First-principles data

We ran r2SCAN on the (001) surface of AgAl in Fd-3m (slab thickness = 8.0 Å) and found that its electronic DOS in a window of about ±0.2 eV centered on the Fermi energy is 0.422 states/eV per atom.

We ran r2SCAN on a neutral Pt antisite on the Al site in PtCuAl2 in Fm-3m (32-atom supercell, referenced to the pure elements) and found that its energy of formation is 0.21 eV.

When Zn replacing Ga (site 1 of 3) in La4Ga3Sn in Pmm2 (1 out of 12) is calculated with r2SCAN, the cell length a is 4.311 angstrom, the b-axis length is 4.672 angstrom, the length of lattice vector c is 11.62 angstrom, the average of the 2 shortest interatomic distances from the doping site is 2.656 angstrom and the volumetric strain based on volume per atom is -0.131 %.

When the (100) surface of Pt8Sn in I4/mmm (slab thickness = 8.4 Å) is calculated with r2SCAN+D3(BJ)+SOC (remark: doubtful), the electronic DOS in a window of about ±0.2 eV centered on the Fermi energy is 1.134 states/eV per atom.

We ran HISS on a slab cut parallel to the (110) plane of MnPtCuAl (~11 Å thick, outermost Al replaced by Cd) and found that its electronic DOS in a window of about ±0.2 eV centered on the Fermi energy is 0.285 states/eV per atom, its spin polarisation in the vicinity of the Fermi level is -13.04 % and its largest atomic spin magnetic moment is 4.455 μB.

When a slab cut parallel to the (100) plane of NbMo2Al8 (slab thickness of about 14 Å, surface indexed in the ordered cell) is calculated with HISS, the calculated energy gap is 0.00 eV.

We ran PBEsol on the (100) surface of URu2Si2 in I4/mmm (slab thickness = 6.2 Å) (remark: not the ground state) and found that its mean NN distance is 2.472 angstrom, its geometric slab thickness excluding atomic radii is 4.235 angstrom and its shortest interatomic distance is 2.270 angstrom.

When a neutral Zn monovacancy in Cu9ZnGa2 in P4/mmm (48-atom supercell, referenced to the pure elements) is calculated with PET-OMat-S (machine-learned potential), the energy of formation is 1.38 eV.

When Ti4C3Ge in P6_3/mmc is calculated with HSE06, the enthalpy of formation is -1.01 eV atom⁻¹.

We ran PET-OMat-S+D3(BJ) (machine-learned potential) on Ru replacing Sn in cubic BaSnO3 in Pm-3m (1 out of 8) and found that its substitutional energy is 2.84 eV.

When ordered CdPtSi0.5Ge0.5 in Pmc2_1 is calculated with PBEsol, the enthalpy of formation is -0.37 eV atom⁻¹.

When the (010) surface of CdTe in Pbca (slab thickness = 18.4 Å) is calculated with HLE17, the E_vac − E_VBM is 6.67 eV. Experimentally, CdTe (phase not stated) has an ionisation energy of 5.78 eV (p-type, quoted as hole affinity).

When a neutral Cu monovacancy in Nb3Cu in P4/nmm (supercell size: 32 atoms) is calculated with r2SCAN, the average outward breathing displacement of the defect's nearest neighbours is -0.008 angstrom and the largest displacement of a host atom is 0.083 angstrom.

We ran MGGAC on a neutral Cu antisite on the Pd site in Pd4Cu5 in Immm (supercell size: 27 atoms) and found that its electronic DOS in a window of about ±0.4 eV centered on the Fermi energy is 0.422 states/eV per atom.

We ran MVS on the (10-10) surface of YAuIn in P-62m (slab thickness = 19.8 Å) and found that its work function φ is 3.48 eV.

When the (10-10) surface of ZrNiGe in P6_3mc (slab thickness = 10.6 Å) is calculated with r2SCAN, the mean NN distance is 2.485 angstrom, the geometric slab thickness excluding atomic radii is 9.396 angstrom and the shortest interatomic distance is 2.402 angstrom.

When a neutral O monovacancy (next to 2 Sc) in Ba3Sc2WO9 in P-3m1 (30-atom supercell, referenced to the pure elements) is calculated with PBEsol (remark: doubtful), the energy of formation is 5.86 eV.

We ran HSE06 on the (10-10) surface of AlTiSiN in P6_3mc (slab thickness = 4.9 Å) (remark: doubtful: the gap is so narrow that the bands may be crossed or inverted) and found that its calculated energy gap is 0.12 eV.

When the (100) surface of YTaN2O in Pnma (slab thickness = 11.4 Å) is calculated with optPBE-vdW, the calculated minimum vertical band gap is 2.181 eV. In experiments on bulk YTaN2O (alloy, Pnma), the band gap is 2.1 eV (diffuse reflectance).

We ran rMS-RPBEl on the (010) surface of RbGaP in C2/m (slab thickness = 5.9 Å) (remark: doubtful: it includes the strain energy of another functional's geometry) and found that its specific surface energy is 0.23 J/m^2.

When neutral interstitial O in cubic KTaO3 (40-atom supercell, referenced to the pure elements) is calculated with HSE06 (remark: doubtful: it includes the strain energy of another functional's geometry), the energy of formation is 2.23 eV.

We ran GFN1-xTB (tight binding) on W substituting for Mo (next to 5 Se and 1 Te) in NbMo3Se7Te in P1 (1 in 6) and found that its electronic DOS in a window of about ±0.4 eV centered on the Fermi energy is 0.366 states/eV per atom.

We ran PBEsol on RhAg2Au6 in Immm and found that its mean atomic volume is 16.7 Å3/atom.

When the (110) surface of ScHfRuCo in P4mm (slab thickness = 4.5 Å) is calculated with HSE06 (remark: doubtful: it includes the strain energy of another functional's geometry), the specific surface energy is 2.22 J/m^2.

When LaMn2Al2C in P4/mmm is calculated with r2SCAN+rVV10, the electronic DOS in a window of about ±0.4 eV centered on the Fermi energy is 0.445 states/eV per atom, the spin polarisation in the vicinity of the Fermi level is 21.88 % and the largest atomic spin magnetic moment is 2.853 μB.

When a neutral Al antisite on the Mn site (site 2 of 2) in Mn4CuAl5 in P4/mmm (40-atom supercell, referenced to the pure elements) is calculated with N12 (remark: doubtful: it includes the strain energy of another functional's geometry), the energy of formation is 0.29 eV.

When Sb replacing Sn (site 2 of 4) in ordered PbSn2Se2.5Te0.5 in P3m1 (1 out of 12) is calculated with r2SCAN, the substitutional energy is 1.24 eV.

We ran LDA on a neutral Se antisite on the Ag site in LiAgGa2Se4 in I-4 (supercell size: 32 atoms) and found that its calculated HOMO-LUMO gap is 0.036 eV.

We ran PBEsol on the (110) surface of ordered Hf0.5Zr0.5Ga in I4_1md (slab thickness = 5.4 Å) and found that its specific surface energy is 1.74 J/m^2.

We ran HSE06 on ZnGa2SeTe3 in P1 and found that its calculated energy gap is 1.83 eV.

When Zr3Ti3GeSi2 in P-62m is calculated with HSE06, the calculated energy gap is 0.00 eV.

We ran MACE-MPA-0 (machine-learned potential) on a neutral Zr monovacancy (14-fold site) in Zr6MnIn2 in P-62m (27-atom supercell, referenced to the pure elements) and found that its energy of formation is 2.70 eV.